Calculated properties

Sc2O3(0001) slab in R-3c, 4.7 Å thick film / PBEsol / calculated VBM–CBM gap: 2.5 eV; vs observed: bulk Sc2O3 (Ia-3): band gap = 6.0 eV (approximate)
α-Ge(111) slab, film thickness: 6.6 Å, termination: H / PBE+D3(BJ) / calculated VBM–CBM gap: 0.7 eV
Ca3GeO in Imma / HSEsol / calculated VBM–CBM gap: 0.7 eV; vs observed: optical gap = 0.8 eV (from a Tauc plot for a direct gap, at room temperature, by diffuse reflectance, on a pressed powder)
HfTiN(110) slab in Pmn21, 8.0 Å thick film / PBEsol / calculated VBM–CBM gap: 0.0 eV
GeHfO3, 2D form / MS2 / calculated VBM–CBM gap: 3.0 eV
GeSc2Te4 in I-4m2, (100) surface, 11.7 Å film / PBEsol / calculated VBM–CBM gap: 0.4 eV
Hf3ScN4 in Pm-3m / r2SCAN / calculated VBM–CBM gap: 0.0 eV
α-SnO in P4/nmm, sheet, 1 layer / rev-vdW-DF2 / calculated VBM–CBM gap: 3.0 eV; vs observed: SnO (P4/nmm): optical gap = 4.2 eV (nanostructure, 1 layer, electron energy-loss onset)